DFT results

- γ-N: rev-vdW-DF2 mean atomic volume 21.9 Å³ per atom
- Sc4SnN3 (P63/mmc): r2SCAN mean atomic volume 14.1 Å³ per atom
- cubic CoGe<sub>2</sub> (Fm-3m, No. 225), (331)-oriented surface, spin-restricted: r2SCAN surface energy σ 1.17 J m⁻²
- cubic Pd<sub>5</sub>Se<sub>8</sub> (F-43m, No. 216): r2SCAN+rVV10, with independent particles k (film, λ = 193 nm) 0.96, thin-film refractive index (n) at λ = 193 nm 1.90
- cubic TlBH<sub>4</sub> (F-43m, No. 216): r2SCAN0 ΔE<sub>f</sub> -0.09 eV/atom
- monoclinic CoLi<sub>2</sub>GeO<sub>4</sub> (Pc, No. 7): r2SCAN+U highest longitudinal piezoelectric stress constant 0.93 C/m², piezoelectric charge coefficient d<sub>33</sub> along the direction of its maximum 9.7 pC/N, max. piezoelectric shear coefficient d<sub>shear</sub> 12.6 pC/N, hydrostatic piezoelectric charge coefficient 1.3 pC/N, largest transverse piezoelectric stress coefficient e<sub>31</sub>,f of a film clamped in plane 0.74 C/m²
- monoclinic Sc<sub>3</sub>AsTe<sub>3</sub> (P2<sub>1</sub>/m, No. 11): HSE06 ΔE<sub>f</sub> -1.43 eV/atom
- tetragonal ZnPd<sub>2</sub> (I4/mmm, No. 139): r2SCAN λ⟨ω²⟩ 33.2 meV², α²F-weighted log-average phonon energy from r2SCAN, including any correction for SOC 14.5 meV
- alpha′-InAg<sub>3</sub>: r2SCAN mean atomic volume 18.4 Å³ per atom [experimental value: volume 17.79 Å³/atom (diffraction)]
- orthorhombic Ga<sub>9</sub>Ag<sub>2</sub>Er<sub>3</sub> (Immm, No. 71), (011)-oriented surface: r2SCAN surface energy σ 0.98 J m⁻²
- orthorhombic AlAgSeS (I2<sub>1</sub>2<sub>1</sub>2<sub>1</sub>, No. 24): r2SCAN ΔE<sub>f</sub> -0.82 eV/atom
- hexagonal GaYO<sub>3</sub> (P6<sub>3</sub>cm, No. 185), temperature: 300: HSE06 lattice thermal cond. κ<sub>latt</sub> ∥ c (T = 300 K, HSE06, Boltzmann eq.) 13.48 W m-1 K-1
- rhombohedral Ir<sub>3</sub>VHf<sub>2</sub> (R-3m, No. 166): r2SCAN shear modulus G 112 GPa, E-modulus 293 GPa
- Y3GaO6 (Cmc21): an optimally tuned hybrid (PBE-based) tuned SR EXX fraction 27.0 %, spatial spread of the Wannier orbital on which the hybrid functional is tuned 1.33 Å²
- Ba2Zn3As2O2 (I4/mmm): HISS computed E<sub>g</sub> (HISS) 1.30 eV, computed E<sub>g</sub>^dir − E<sub>g</sub> (HISS) 0.08 eV
- alpha-GeSe (Pnma): vdW-DF3-opt2 ΔE<sub>f</sub> -0.25 eV/atom [experimental value: formation enthalpy -50.3 kJ/mol (298.15 K)]
- tetragonal Ga<sub>2</sub>SiTe (I-42d, No. 122): Boltzmann equation in r2SCAN+rVV10 proportion of κ<sub>L</sub> due to wave-like phonon tunnelling at room temperature (Boltzmann equation, r2SCAN) 0.82 %, ratio of maximum to minimum directional lattice thermal conductivity at room temperature from the Boltzmann transport equation with the r2SCAN functional 1.15, worst-direction phonon thermal conductivity k<sub>ph</sub> at room temperature (Boltzmann transport, r2SCAN) 11.13 W m-1 K-1, average frequency-normalised phonon broadening at room temperature from r2SCAN including dispersion interactions 0.6 %, κ<sub>l</sub>,avg (300 K, phonon BTE, r2SCAN) 12.21 W m-1 K-1
- monoclinic HgAg<sub>2</sub>GeSe<sub>2</sub>S<sub>2</sub> (C2, No. 5): HSE06 with spin-orbit coupling E<sub>g</sub>,dir − E<sub>g</sub> (HSE06+SOC) 0.00 eV, HSE06 band gap reduction due to spin-orbit coupling 0.05 eV
- ScCoGa5 (P4/mmm): r2SCAN bulk modulus B 105 GPa
- hexagonal SrP (P-62m, No. 189): r2SCAN, of the electrons alone, at long wavelengths optical refractive index 2.576, Δn 0.476
- Y4HfN5 (I4/m): r2SCAN ΔE<sub>f</sub> -1.97 eV/atom
- AgAlTe2 (I-42d): B3LYP computed smallest direct gap 2.21 eV, computed SOC-corrected band gap 1.99 eV, ρ<sub>calc</sub> 4.99 g/cm3, energy relative to competing phases -58 meV per atom [experimental value: band gap 2.2 eV (chalcopyrite), band gap 2.27 eV (300 K, room-temperature measurement quoted from Tell et al.)]
- Ba4In6O13 (Iba2): derived from AMSET without the carriers' screening of phonons (r2SCAN's bands fitted to HSE06's, with spin-orbit coupling), and from the phonons' Boltzmann equation (r2SCAN) dimensionless figure of merit at 600 K, optimised over electron concentration, with the phonon thermal conductivity scaled from 300 K 0.079
- V4Ga3 (I4/mmm): r2SCAN mean atomic volume 14.5 Å³ per atom